First-principles data

Hf2TiN3 in I4/mmm by TPSS → density of states within about 0.2 eV of the Fermi level 0.335 states/eV per atom
Hf₃TiO₈ in I4̄2m, no. 121, +2.4% uniaxial strain along [110], other dimensions held by r²SCAN (remark: doubtful) → mean electron effective mass 2.79 electron masses
Zr₄C₃N in R3̄m, no. 166, -1.6% biaxial strain in the (10-10) plane by PBE → strain normal to the (10-10) plane 0.833 %
BaCaVO₄ in I4mm, no. 107, +3% biaxial strain in the (100) plane, other dimensions held by PET-OMat-S (machine-learned potential) → energy relative to the unstrained cell 12.97 meV/atom, mean in-plane stress, positive in tension 4.494 GPa
Mg₄Pt₄NiSn₆ in R3m, no. 160 by PBE → lattice constant a 4.473 Å, lattice constant c 55.07 Å
LiAg₂Ga in Fm3̄m, no. 225 by rSCAN → calculated band gap 0.00 eV
GeO₂ in C222₁, no. 20 by SevenNet-0+D3(BJ) (machine-learned potential) → volume 16.0 Å³ per atom [expt.: GeO2 (P42/mnm): volume 9.23 Å³/atom (diffraction)]
TaHfMoC₃ in P3m1, no. 156, on the lattice of TaWMoC3 by PBEsol → density of states within about 0.2 eV of the Fermi level 0.364 states/eV per atom